Simulation summary

formula  space group  case  functional  calculated energy band gap [eV]  experiment
InBN2  P-62m  -  HSE06@PBE  2.28  -
In3GaSe2S2  P3m1  (0001)-plane biaxial strain: +3%  PBE0@PBE  0.65  -
MnBi2S4  R-3m  -  r2SCAN0  2.32  -
CdSiP2 chalcopyrite  -  -  HSEsol  1.91  band gap = 2.2 eV (chalcopyrite, 298 K)
wurtzite GaP  P63mc  -1% biaxial strain in the (0001) plane  GW (G0W0@PBE)  2.06  GaP (P63mc): band gap = 2.19 eV (nanostructure, film, 10 K, photoluminescence excitation)
MgZnSn2O6  R3  -  HSE03  3.32  -
Sb2S3  -  sheet, -1% biaxial strain in its plane  DFT-HSE06  1.15  -
MoFeP2  P-3m1  -  SCAN  0.00  -
Mg2Co3Ni3C2  P-4m2  (001)-plane biaxial strain: +3%  DFT (LDA)  0.00  -
HfZrCl8  P-1  -3.6% biaxial strain in the (100) plane  HSE06@PBE  5.07  -
Ga3AlP2As2  Pmm2  -  GW (G0W0@PBE)  1.82  -
Rh2O3(II)-type In2O3  -  -  optB88-vdW  0.76  In2O3 (Ia-3): band gap = 2.8 eV (indirect)